Simulation summary

| Formula | Space group | Case | Functional | Remark | Highest zone-center phonon frequency [cm-1] | measured |
|---|---|---|---|---|---|---|
| Ti3N | P6322 | - | r2SCAN | without LO-TO splitting | 581 | - |
| ScCu2YO4 | P-3m1 | - | r2SCAN+D3(BJ)-ATM | without LO-TO splitting | 744 | - |
| TiGe3 | I4/mmm, #139 | - | PET-OMAD-S (machine-learned potential) | without LO-TO splitting | 223 | - |
| Rb2Sr2AsSb | P4mm, #99 | - | PBEsol | without LO-TO splitting | 147 | - |
| BaLaZn2Si2 | P-3m1, #164 | ε_biax = +2% in the (0001) plane | PBEsol | without LO-TO splitting | 283 | - |
| Rb2CaCdAs2 | P-4m2 | - | PBEsol | without LO-TO splitting | 233 | - |
| Ir2MnGa | P4/mmm, #123 | - | HSE06 | without LO-TO splitting | 281 | - |
| magnesia (MgO) | Fm-3m, #225 | - | r2SCAN | without LO-TO splitting | 407 | highest zone-centre phonon = 396 cm⁻¹ (rocksalt, single crystal, 300 K, infrared spectroscopic ellipsometry) |